Simulation summary

At the LDA level, NiPtFeMn [Pmmm] shows an atomic volume of 11.8 Å³ per atom.

At the PET-MAD-S 1.6 (machine-learned potential) level, Ba2SnTiO6 [P4/mmm] (at 16 GPa) shows an atomic volume of 12.4 Å³ per atom.

According to PET-OMat-S (machine-learned potential), AlScO3 [C2/m] (+3% biaxial strain in the (001) plane) has an atomic volume of 12.0 Å³ per atom. In the lab, unstrained AlScO3 (Pnma) shows a volume of 9.30 Å³/atom (293 K, diffraction).

At the PBE level, TaOTe [Cmmm] shows an atomic volume of 18.8 Å³ per atom.

At the PBE+U level, MnNa2GeO4 [Pc] shows an atomic volume of 14.5 Å³ per atom.

According to PET-OMat-S (machine-learned potential), GaSc2N3 [C2/m] has an atomic volume of 11.0 Å³ per atom.

At the SevenNet-l3i5 (machine-learned potential) level, Ni4ZrSrP4 [C2/m] shows an atomic volume of 14.3 Å³ per atom.

At the r2SCAN level, stannite Cu2HgGeS4 [I-42m] (+0.75% biaxial strain in the (001) plane) shows an atomic volume of 20.0 Å³ per atom. Experiment gives unstrained Cu2HgGeS4 (I-42m) a volume of 19.84 Å³/atom (diffraction).